Ru4Pt2NiAl7 in P4mm, #99, under 12 GPa pressure
functional: r2SCAN
unit-cell parameter a: 2.968 Å
c-axis lattice parameter: 20.13 Å
density: 9.757 g/cm³
avg. NN distance rNN: 2.512 Å
shortest Ru–X distance (X in the first shell): 2.486 Å
longest center-to-vertex distance in the Ru coordination polyhedron: 2.968 Å

marcasite-type FeSe2 in Pnnm
functional: PBEsol
unit-cell parameter a: 4.725 Å
cell length b: 5.694 Å
c-axis lattice parameter: 3.549 Å
density: 7.436 g/cm³
avg. NN distance rNN: 2.330 Å
measured: a = 4.789, b = 5.777, c = 3.579 Å (148 K, diffraction, on the paper's own axes), density 7.134 g/cm³ (ferroselite, 298 K, X-ray cell volume)

C54 TiSi2, -1% uniaxial deformation along [010]
functional: PBEsol
unit-cell parameter a: 4.773 Å
cell length b: 8.110 Å
c-axis lattice parameter: 8.512 Å
density: 4.195 g/cm³
avg. NN distance rNN: 2.526 Å
shortest Si–X distance (X in the first shell): 2.519 Å
measured: TiSi2 (Fddd): a = 4.8, b = 8.268, c = 8.552 Å (diffraction, on the paper's own axes); unstrained TiSi2 (Fddd): density 4.043 g/cm³

eta-AuSn4 in Ccce
functional: PBE
unit-cell parameter a: 6.608 Å
cell length b: 11.98 Å
c-axis lattice parameter: 6.659 Å
density: 8.465 g/cm³
avg. NN distance rNN: 2.913 Å
measured: a = 6.516 Å (298 K, Bond X-ray diffractometry, on the paper's own axes); AuSn4 (η, PtSn4 type, Aea2): density 9.2 g/cm³

alpha-FeSO4 in Cmcm, #63, +2.4% uniaxial deformation along [100]
functional: PBE
unit-cell parameter a: 5.437 Å
cell length b: 8.090 Å
density: 3.484 g/cm³
avg. NN distance rNN: 1.582 Å
shortest O–X distance (X in the first shell): 1.485 Å
longest center-to-vertex distance in the O coordination polyhedron: 1.513 Å
measured: unstrained FeSO4 (α, CrVO4 type, Cmcm): density 3.65 g/cm³ (powder, X-ray density)

Zr6CoGa2 in P-62m, #189
functional: PBE
unit-cell parameter a: 7.843 Å
c-axis lattice parameter: 3.363 Å
density: 6.913 g/cm³
avg. NN distance rNN: 2.769 Å

Cs2Pb2Br3Cl3 in R-3m, #166
functional: PBEsol
unit-cell parameter a: 8.115 Å
c-axis lattice parameter: 19.87 Å
density: 4.512 g/cm³
avg. NN distance rNN: 3.094 Å
shortest Pb–X distance (X in the first shell): 2.806 Å
longest center-to-vertex distance in the Pb coordination polyhedron: 2.934 Å

B4NP2As in Amm2, #38
functional: PBEsol
unit-cell parameter a: 3.110 Å
cell length b: 6.230 Å
c-axis lattice parameter: 8.773 Å
density: 3.793 g/cm³
avg. NN distance rNN: 1.790 Å
shortest As–X distance (X in the first shell): 1.941 Å

W2MoO9 in P-3m1
functional: r2SCAN
unit-cell parameter a: 5.379 Å
c-axis lattice parameter: 6.586 Å
density: 6.115 g/cm³
avg. NN distance rNN: 1.899 Å
shortest Mo–X distance (X in the first shell): 1.896 Å
longest center-to-vertex distance in the Mo coordination polyhedron: 1.896 Å

ordered Si2.25Ge0.75N4 in P1, #1, -1.5% (100) biaxial strain
functional: PBE
unit-cell parameter a: 5.792 Å
cell length b: 7.805 Å
c-axis lattice parameter: 7.825 Å
density: 3.762 g/cm³
avg. NN distance rNN: 1.742 Å
shortest N–X distance (X in the first shell): 1.714 Å

TaRuPtCo in Pmmm, #47, under 7.5 GPa pressure
functional: PBE
unit-cell parameter a: 3.773 Å
cell length b: 3.734 Å
c-axis lattice parameter: 3.932 Å
density: 16.07 g/cm³
avg. NN distance rNN: 2.654 Å
mean distance between the platinum site and the 12 closest atoms: 2.697 Å

HfTaMoC3 in P-3m1, -1.5% uniaxial strain along [11-20]
functional: r2SCAN
unit-cell parameter a: 3.173 Å
c-axis lattice parameter: 15.55 Å
density: 12.15 g/cm³
avg. NN distance rNN: 2.213 Å
shortest Ta–X distance (X in the first shell): 2.218 Å
longest center-to-vertex distance in the Ta coordination polyhedron: 2.237 Å

LaBi3O8 in Cm, +4.5% biaxial strain in the (100) plane
functional: r2SCAN
unit-cell parameter a: 15.00 Å
cell length b: 4.330 Å
c-axis lattice parameter: 5.862 Å
density: 7.799 g/cm³
avg. NN distance rNN: 2.136 Å
shortest La–X distance (X in the first shell): 2.386 Å

Na2ZnSiO4 in Pc, +1.2% biaxial strain in the (001) plane
functional: r2SCAN
unit-cell parameter a: 5.293 Å
cell length b: 5.512 Å
c-axis lattice parameter: 8.674 Å
density: 3.357 g/cm³
avg. NN distance rNN: 1.838 Å
shortest Si–X distance (X in the first shell): 1.638 Å
measured: Na2ZnSiO4 (Pc): a = 5.24 Å (diffraction, on the paper's own axes); unstrained Na2ZnSiO4 (Pc): density 3.4 g/cm³ (single crystal)

ZrNCl in R-3m, at 1.5 GPa
functional: PBE+D3(BJ)
unit-cell parameter a: 3.588 Å
c-axis lattice parameter: 26.90 Å
density: 4.673 g/cm³
avg. NN distance rNN: 2.326 Å
shortest N–X distance (X in the first shell): 2.121 Å
longest center-to-vertex distance in the N coordination polyhedron: 2.168 Å
measured: ZrNCl (R-3m) at ambient pressure: a = 3.604, c = 27.672 Å (diffraction)

TaNbCN in Pm, #6, -1.5% uniaxial deformation along [100]
functional: r2SCAN
unit-cell parameter a: 5.620 Å
cell length b: 3.274 Å
c-axis lattice parameter: 5.887 Å
density: 9.194 g/cm³
avg. NN distance rNN: 2.033 Å
shortest N–X distance (X in the first shell): 2.019 Å

ordered InP0.2As0.8 in I-4m2, #119, +4.5% (001) biaxial strain
functional: PBE
unit-cell parameter a: 4.544 Å
c-axis lattice parameter: 29.12 Å
density: 4.996 g/cm³
avg. NN distance rNN: 2.693 Å
shortest In–X distance (X in the first shell): 2.654 Å
longest center-to-vertex distance in the In coordination polyhedron: 2.712 Å

SrAl2HfO6 in Imm2, #44, -4.5% uniaxial deformation along [100]
functional: PBE
unit-cell parameter a: 5.142 Å
cell length b: 7.636 Å
c-axis lattice parameter: 5.300 Å
density: 6.640 g/cm³
avg. NN distance rNN: 1.966 Å
shortest Sr–X distance (X in the first shell): 2.314 Å

In4ISe2S in Cm, at 4 GPa
functional: rev-vdW-DF2
unit-cell parameter a: 10.71 Å
cell length b: 7.031 Å
c-axis lattice parameter: 7.748 Å
density: 6.284 g/cm³
avg. NN distance rNN: 2.801 Å
shortest Se–X distance (X in the first shell): 2.673 Å

RhCu in Pmma, #51, -1.2% uniaxial deformation along [010]
functional: PBE
unit-cell parameter a: 4.354 Å
cell length b: 2.653 Å
c-axis lattice parameter: 4.588 Å
density: 10.43 g/cm³
avg. NN distance rNN: 2.606 Å
shortest Cu–X distance (X in the first shell): 2.597 Å

ordered Sn0.5Ge0.5O2 in P2_12_12, #18
functional: PBE
unit-cell parameter a: 4.569 Å
cell length b: 5.104 Å
c-axis lattice parameter: 5.625 Å
density: 6.464 g/cm³
avg. NN distance rNN: 1.945 Å

CuBiSCl2 in Cmcm, -1% uniaxial strain along [100]
functional: PBE+D3(BJ)
unit-cell parameter a: 3.974 Å
cell length b: 12.62 Å
c-axis lattice parameter: 8.472 Å
density: 5.869 g/cm³
avg. NN distance rNN: 2.554 Å
shortest Bi–X distance (X in the first shell): 2.696 Å
measured: CuBiSCl2 (Cmcm): a = 3.969, b = 12.786, c = 8.597 Å (X-ray diffraction on powder and single crystals, on the paper's own axes)

Zr2Ti2CN3 in R3m
functional: r2SCAN
unit-cell parameter a: 3.152 Å
c-axis lattice parameter: 30.77 Å
density: 6.251 g/cm³
avg. NN distance rNN: 2.199 Å

LaRu2Cd2B in P4/mmm, #123, +3% (001) biaxial strain
functional: PBEsol
unit-cell parameter a: 4.382 Å
c-axis lattice parameter: 5.782 Å
density: 8.625 g/cm³
avg. NN distance rNN: 2.467 Å
shortest B–X distance (X in the first shell): 2.191 Å
longest center-to-vertex distance in the B coordination polyhedron: 2.191 Å